First-principles data

TiMo [I4/mmm] was studied in HISS, where its calculated E_g equals 0.00 eV.
Within HISS, Ga₃P₂As [C222] (at the lattice parameters of In₃P₂As) is found to have a calculated E_g of 0.59 eV.
Experiment gives TeO2 (P41212) a highest zone-centre phonon of 786 cm⁻¹ (at 85 K, by Raman scattering, on a single crystal). tellurium(IV) oxide [Fdd2] was studied in GGA-PBEsol (remark: doubtful: it relaxed to a cell whose proportions differ from the given one's by over 8%; without LO-TO splitting), where its highest-frequency Γ mode without LO–TO splitting equals 702 1/cm.
In the lab, GeTe (R3m) shows a formation enthalpy of -7.8 kcal/mol (298 K). germanium(II) telluride [Pnma] was studied in PET-MAD-S 1.6 (machine-learned potential) (remark: doubtful: it includes the strain energy of another functional's geometry), where its enthalpy of formation equals -0.02 eV per atom.
3C-aluminium nitride ([001]–[110] shear strain: +1.2%) was studied in PET-OMAD-S (machine-learned potential), where its lowest zone-centre optic mode frequency (negative when imaginary) equals 643.0 1/cm.
In₄GaBAs₆ [C222] was studied in r²SCAN, where its enthalpy of formation equals -0.22 eV per atom.
Within HSE, NaLi₂V₃O₆ [Cm] is found to have an enthalpy of formation of -2.37 eV per atom.
CoAu₂CuSn₂ [Immm] was studied in GGA-PBEsol (remark: not the ground state), where its electronic density of states near the Fermi level (within about 0.2 eV) equals 0.628 states/eV per atom, its spin polarization near the Fermi level equals -33.79 %, its G_VRH equals 32.03 GPa, its modulus of elasticity (Hill average) equals 88.18 GPa, its maximum spin magnetic moment on a single atom equals 0.903 μB and its Poisson's ratio (Voigt–Reuss–Hill average) equals 0.376.
Within GGA-PBEsol, NbMoSSe₃ [P3m1] (remark: doubtful: it includes the strain energy of another functional's geometry) is found to have an enthalpy of formation of -0.83 eV per atom.
Ir₅Ni [P4/mmm] was studied in HSE12, where its calculated E_g equals 0.00 eV.
Mn3PtN [P-4m2] was studied in PBEsol+DMFT, where its largest local d moment surviving at long times in the paramagnet equals 3.076 μB and its maximum equal-time d-shell moment equals 3.357 μB.
Ti₅WZn₂ [I4/mmm] was studied in GGA-PBEsol, where its electronic density of states near the Fermi level (within about 0.2 eV) equals 1.383 states/eV per atom, its elastic modulus C11 equals 224.0 GPa, its elastic modulus C12 equals 74.56 GPa, its elastic modulus C13 equals 115.9 GPa, its elastic modulus C33 equals 152.5 GPa and its elastic modulus C44 equals 65.42 GPa.
Within HSE, PtAu5 [Cmmm] is found to have an electronic density of states near the Fermi level (within about 0.2 eV) of 0.261 states/eV per atom.
ordered Zn₀.₂₅Hg₀.₇₅S [Amm2] was studied in vdW-DF3-opt2, where its enthalpy of formation equals -0.30 eV per atom.
Within LDA, RbC [P-62m] (on the lattice of CsC) is found to have a calculated E_g of 3.08 eV.
Within GGA-PBEsol, tungsten diboride [R3̄m] is found to have an electronic density of states near the Fermi level (within about 0.2 eV) of 0.297 states/eV per atom.
Ni₅Cu [P4/mmm] was studied in HSE, where its electronic density of states near the Fermi level (within about 0.2 eV) equals 0.410 states/eV per atom, its spin polarization near the Fermi level equals -50.14 % and its maximum spin magnetic moment on a single atom equals 1.066 μB.
InAlS₃ [R3m] (under biaxial strain of +1.5% in the (0001) plane) was studied in vdW-DF2, where its calculated E_g equals 1.17 eV.
Within r2SCAN+D3(BJ), BeSe [P-3m1] is found to have an atomic volume of 18.3 Å^3/atom.
Within TM, Mg₂Y₂CuAu₃ [I4mm] is found to have an enthalpy of formation of -0.48 eV per atom.
Within optB86b-vdW, AuRhIn₂ [P4/mmm] (remark: doubtful: it includes the strain energy of another functional's geometry) is found to have an enthalpy of formation of -0.19 eV per atom.
zinc monosulfide [P3m1] was studied in Stillinger-Weber (force field), where its lowest zone-centre optic mode frequency (negative when imaginary) equals 23.79 1/cm.
Within WC, HfAuAl [F-43m] is found to have an atomic volume of 20.2 Å^3/atom.
Within GGA-PBEsol, In2BP3 [I-4m2] (-3.6% biaxial strain in the (001) plane, other dimensions held) is found to have an average nearest-neighbor distance ⟨d_NN⟩ of 2.245 Å, a minimum first-shell distance around B of 2.064 Å and a maximum first-shell bond length around boron of 2.064 Å.